A Mn substitutional on Fe (Mn$_{\mathrm{Fe}}$) in H$_2$FePO$_5$ (C2/c, no. 15) (on 1 of 4 sublattice sites) was studied in PBEsol+U (remark: not the ground state), where its computed widest band gap in the vicinity of the Fermi level equals 2.036 eV and its computed gap between the highest occupied and lowest unoccupied levels equals 2.036 eV.
A Hf substitutional on Sc (Hf$_{\mathrm{Sc}}$) in MgY$_2$ScC (P4/mmm, no. 123) (on 1 of 6 sublattice sites) was studied in HLE17, where its density of states within about 0.4 eV of the Fermi energy equals 0.864 states/eV per atom.
Within r2SCAN meta-GGA, the (11-20) face of Ba2AuN (R-3m, No. 166) (10.0 Å thin film) is found to have a computed energy gap of 0.6 eV.
the ordered Li$_2$S$_{0.5}$Se$_{0.5}$(101) surface (P4/mmm, no. 123) (6.7-Å-thick slab) was studied in r2SCAN meta-GGA, where its surface formation energy equals 0.4 J/m2.
Within HSE06 hybrid DFT, KMo$_3$Te$_3$ (P6$_3$/m, no. 176) is found to have a second-order elastic constant C$_{44}$ of 14.16 GPa, a ν$_H$ of 0.251, a longitudinal wave velocity of the polycrystalline aggregate of 2.865 km/s, a S-wave velocity of the polycrystalline material of 1.652 km/s and a Debye temperature derived from elastic moduli of 181.2 K.
the Mg$_2$Pb$_3$S$_3$Se$_2$(11-20) surface (R-3m, no. 166) (6.0-Å-thick slab) was studied in rSCAN (remark: doubtful: it includes the strain energy of another functional's geometry), where its surface formation energy equals 0.6 J/m2.
Within r2SCAN meta-GGA, neutral Ir on the Zn site (Ir$_{\mathrm{Zn}}$) in Sc$_3$Ir$_2$Zn (P4/mmm, no. 123) (24 atoms/cell) is found to have an average nearest-neighbor outward relaxation at the defect site of -0.017 Å and a max. displacement of host atoms of 0.029 Å.
PbTiO$_3$ (C2/m, no. 12) was studied in r²SCAN+rVV10, where its volume equals 14 Å^3/atom. In the lab, PbTiO3 (P4mm) shows a volume of 12.68 Å³/atom (298 K, diffraction).
Within r2SCAN meta-GGA, a neutral In vacancy in Hf3Rh4In (R-3m) (32-atom cell) is found to have an average nearest-neighbor outward relaxation at the defect site of -0.021 Å and a max. displacement of host atoms of 0.076 Å.
A neutral Si vacancy (Vac$_{\mathrm{Si}}$) (next to 2 Ge, 2 Mo and 2 V) in VMo$_3$Ge$_5$Si$_3$ (Pm, no. 6) (24 atoms per supercell, pure elements as reference) was studied in r2SCAN meta-GGA, where its formation energy equals 3.3 eV.
Fe substituting for Ni in BaNi2Ge (R-3m) (1 in 16) was studied in r2SCAN meta-GGA, where its a equals 4.141 Å, its c equals 16.68 Å, its mean dopant-site bond length (CN = 6) equals 2.446 Å and its volume change per atom equals 0.879 %.
A (110)-oriented film of Ta$_5$Mo$_4$Co (roughly 9 angstroms thick) was studied in BEEF-vdW, where its density of states within about 0.2 eV of the Fermi energy equals 0.843 states/eV per atom.
Within HISS, the (11-20) surface of Cu4Al3 (R3m) (4.1 Å film) (remark: doubtful: it includes the strain energy of another functional's geometry) is found to have a surface formation energy of 1.3 J/m2.
Within r²SCAN+D3(BJ), neutral Li at an interstitial site (Li$_{\mathrm{i}}$) in SiCl$_2$ (Pnma, no. 62) (24 atoms/cell) is found to have a max. displacement of host atoms of 0.298 Å.
The (001) surface of BaHfSe3 (Cmcm) (13.0 Å film) was studied in r2SCAN meta-GGA, where its VBM depth below vacuum equals 4.7 eV.
A Pb substitutional on In (Pb$_{\mathrm{In}}$) in Ni$_3$InSn$_2$ (P6/mmm, no. 191) (on 1 of 6 sublattice sites) was studied in BEEF-vdW, where its energy of substitution equals 0.7 eV.
Within vdW-DF3-opt1, Sr$_2$P (R-3m, no. 166) is found to have a computed energy gap of 0.0 eV.
the TiAl(010) surface (Pmma, no. 51) (13.5-Å-thick slab) was studied in HSE06 hybrid DFT, where its computed energy gap equals 0.0 eV. In experiments on bulk TiAl (phase not stated), the band gap is 0 eV (metallic, no gap).
Within TASK, a 2D slab of SiSTe (P2$_1$/c, no. 14) (1L) is found to have a computed energy gap of 3.2 eV.
YPt$_2$Ge (P6$_3$/mmc, no. 194) was studied in HSE06 hybrid DFT (remark: doubtful: it includes the strain energy of another functional's geometry), where its formation enthalpy equals -1.1 eV per atom.
Within DFT-LDA, Mn substituting for In in wolframite-type InVO4 (P2/c) (1 in 4) (remark: doubtful: it includes the strain energy of another functional's geometry) is found to have an energy of substitution of 0.1 eV.
Within HSE03, the 4H hexagonal Ag(11-20) surface (4.3-Å-thick slab) is found to have a computed energy gap of 0.0 eV. Experiment gives bulk Ag (Fm-3m) a band gap of 0 eV (a metal, no gap).
Within r2SCAN meta-GGA, a neutral Zr vacancy (V$_{\mathrm{Zr}}$) (11-fold site) in Zr$_6$SnBi$_2$ (P31m, no. 157) (27 atoms/cell) is found to have an average nearest-neighbor outward relaxation at the defect site of -0.024 Å and a max. displacement of host atoms of 0.092 Å.
Within DFT-LDA, the Au$_3$Ag$_4$(010) surface (Immm, no. 71) (10.2-Å-thick slab) is found to have a vacuum work function of 4.8 eV.